Ag2PdAl in #156, P = 2.5 GPa by EAM (force field) (remark: doubtful: it relaxed to a cell whose proportions differ from the given one's by over 8%) => V/N 16.1 Å3/atom
B4N3P in #25, uniaxial strain ∥ [010]: +2.4% by GFN1-xTB (tight binding) => V/N 7.4 Å3/atom
Pt2BeGa in #225 by SevenNet-0 (machine-learned potential) => V/N 13.5 Å3/atom
FeC2N2O2 in #12 by rev-vdW-DF2 => V/N 12.1 Å3/atom
orthorhombic La-123, P = 7.5 GPa by r2SCAN meta-GGA => V/N 13.1 Å3/atom
CsCl-type nickel monoaluminide, +1.6% (110) biaxial strain by EAM (force field) => V/N 11.6 Å3/atom; vs experiment: unstrained NiAl (Pm-3m): volume = 11.96 Å³/atom (diffraction)
MnFe5 in #10, -1% (010) biaxial strain by DFT (PBEsol) => V/N 10.6 Å3/atom
Ti5SiN8 in #216, +1% (001) biaxial strain by DFT (PBE) => V/N 10.6 Å3/atom